HISS predicts that the (010) surface plane of TlInF3 in C2/m, No. 12 (film 4.4 angstroms in thickness) has a computed E_gap of 4.75 eV.
r²SCAN predicts that a neutral Ga antisite on the P site (site 1 of 3) in In5GaP3As3 in Cm, No. 8 (36-atom supercell, elemental reference states) (remark: doubtful) has a ΔEf of 2.31 eV.
PBEsol predicts that the (11-20) surface plane of GdCd2 in P6/mmm, No. 191 (film 4.9 angstroms in thickness) has a mean nearest-neighbour distance of 3.071 Å, a distance between the top and bottom atomic planes of the slab of 2.852 Å and a shortest interatomic distance d_min of 3.012 Å.
HSE06 gives MnNiN2 in I-42d a computed E_gap of 0.00 eV.
HSE06+D3 gives a sheet of InGaSeTe in P6_3mc, No. 186 (thickness of 3 layers) a cleavage energy Ecl of 0.20 J/m2.
r2SCANh gives Br substituting for Te in Ag2CdSiS3Te in Cm (1 in 4) (remark: doubtful) a total magnetization of the cell of 0.000 μB and a highest spin magnetic moment among all atomic sites of 0.000 μB.
In the lab, undoped Ag2CdSiS4 (Pmn21) shows a band gap of 2.56 eV (powder, diffuse reflectance). sX-LDA gives a Pt substitutional on Cd in wurtz-stannite Ag2CdSiS4 (site fraction 1/4) a computed widest DOS gap near the Fermi level EF of 0.877 eV and a computed energy separation between the highest filled and lowest empty states of 0.877 eV.
r2SCAN+SOC predicts that the (001) surface of Pd4Te in P-421c (5.7 Å film) has a density of states within about 0.2 eV of the Fermi energy of 0.750 states/eV per atom.
r²SCAN predicts that the (110) surface plane of ZrPdIn2 in P4/mmm, No. 123 (film 9.1 angstroms in thickness) has a γ_surf of 1.18 J/m2.
HSE06 predicts that a Zr substitutional on Ti (8-fold site) in Ti5Si3O in P6_3/mcm, No. 193 (10% Zr-doped) has a density of states within about 0.4 eV of the Fermi energy of 0.379 states/eV per atom.
HSE06 gives the (110) surface plane of LaY5Al4 in P4/mmm, No. 123 (film 7.5 angstroms in thickness) a computed E_gap of 0.00 eV.
MEAM (force field) predicts that Co4Ni in Immm, No. 71 has a mean atomic volume of 11.0 Å³/atom.
MACE-MPA-0 (machine-learned potential) gives GeCr2VSeS5 in P1, No. 1 a formation energy per atom of -0.55 eV atom⁻¹.
r²SCAN gives an As substitutional on P (site 2 of 2) in LiTiP2O7 (lithium titanium pyrophosphate) in P2_1, No. 4 (site fraction 1/8) a cell length a of 5.026 Å, a b lattice parameter of 8.257 Å, a cell parameter along the c axis of 7.037 Å, a doped-site bond distance d_avg, averaged over the 4 nearest neighbours of 1.883 Å and a volume change per atom of 1.860 %.
r²SCAN gives a neutral Mg antisite on the Al site in MgLa2Al in P4/mmm, No. 123 (32-atom supercell, elemental reference states) a ΔEf of 0.47 eV.
SOGGA gives a neutral Mg monovacancy (site 1 of 2) in Mg2Pb2SnS5 in R3m, No. 160 (30-atom supercell, elemental reference states) (remark: doubtful: it includes the strain energy of another functional's geometry) a ΔEf of 3.07 eV.
r²SCAN gives a neutral P antisite on the Al site (site 2 of 2) in Ga3Al4P7 in R3, No. 146 (28-atom supercell) an average outward displacement of the defect's nearest neighbors of 0.053 Å and a maximum atomic displacement in the host lattice of 0.057 Å.
MACE-MPA-0 (machine-learned potential) gives P substituting for S in Cs2PdS2 in Immm (1 in 14) an energy of substitution of 1.21 eV.
r²SCAN gives AgBS2 in I-42d, No. 122 a me* of 0.37 m₀.
PBEsol gives the (001) surface of Sc5Sb4Te in I4/m (5.8 Å film) a density of states within about 0.2 eV of the Fermi energy of 0.413 states/eV per atom.
v2-sregTM gives ZrTi3Pt4Si4 in Pm, No. 6 a density of states within about 0.4 eV of the Fermi energy of 0.400 states/eV per atom.
vdW-DF2 gives a Sn substitutional on Ti in TiPdTe4 in P-3m1, No. 164 (site fraction 1/4) (remark: doubtful: it includes the strain energy of another functional's geometry) an energy of substitution of 1.72 eV.
r²SCAN gives InAlN2 in Cm, No. 8 a cell length a of 10.74 Å, a b lattice parameter of 6.634 Å and a cell parameter along the c axis of 7.861 Å.
PBEsol gives Si substituting for O in RuO2 in Pa-3 (6.25% Si) a density of states within about 0.4 eV of the Fermi energy of 0.567 states/eV per atom.
HSE06 predicts that a Sc substitutional on Nb in NbW6Mo in P4/mmm, No. 123 (site fraction 1/4) has an energy of substitution of 1.05 eV.
PBEsol gives MnSnSb2O8 in Cmmm (remark: not the ground state) a formation energy per atom of -1.51 eV atom⁻¹.
PBEsol gives Y2Ru3Ni in R-3m, No. 166 a mean atomic volume of 16.6 Å³/atom.
r²SCAN gives a Pb substitutional on Al (site 3 of 7) in GaAl7P4As4 in Cm, No. 8 (14.3% Pb-doped) a cell length a of 17.69 Å, a b lattice parameter of 3.985 Å, a cell parameter along the c axis of 13.41 Å, a doped-site bond distance d_avg, averaged over the 4 nearest neighbours of 2.721 Å and a volume change per atom of 5.367 %.
LDA predicts that Ta2Nb9 in C2/m has a computed E_gap of 0.00 eV.
AM05 predicts that the (100) surface of BaMg2Ga6 in Immm (8.6 Å film) has a work function φ of 3.24 eV.
r²SCAN predicts that HfZr5P2As2 in Cm, No. 8 has a density of states within about 0.4 eV of the Fermi energy of 0.544 states/eV per atom and an energy of mixing ΔE_mix (reference states: Hf3PAs and Zr3PAs, both in space group Cmcm) of 3.790 meV per atom.
r2SCAN+rVV10 gives Fe substituting for Ir (site 1 of 2) in Sc4Ir3Ni in I4/mmm (1 in 12) a density of states within about 0.4 eV of the Fermi energy of 0.403 states/eV per atom.